Crystal & Space group & Case & Functional & Average volume per atom [Å³/atom] & measured \\
\hline
Cd6BeS3Te4 & R3m & at 4 GPa & r²SCAN & 27.1 & - \\
monoclinic Ni₃PtCu₄ & #10 & - & MACE-MPA-0 (machine-learned potential) & 12.1 & - \\
monoclinic In₂B₂PAs₃ & #8 & -1.5% equibiaxial strain in (010) & GAM & 19.9 & - \\
B8 aluminium phosphide & - & -2.25% equibiaxial strain in (11-20) & PBEsol & 15.5 & - \\
C10Br8N2 & P21/c & at 2 GPa & r2SCAN+D3(BJ) & 18.3 & - \\
rhombohedral Pd₆Se & #166 & - & mBEEF & 15.0 & - \\
orthorhombic LaAuTe₂ & #58 & - & PBEsol & 32.9 & - \\
K2ZrF6 & P-62m & - & r²SCAN & 13.8 & K2ZrF6 (Cmcm): volume = 14.46 Å³/atom (diffraction) \\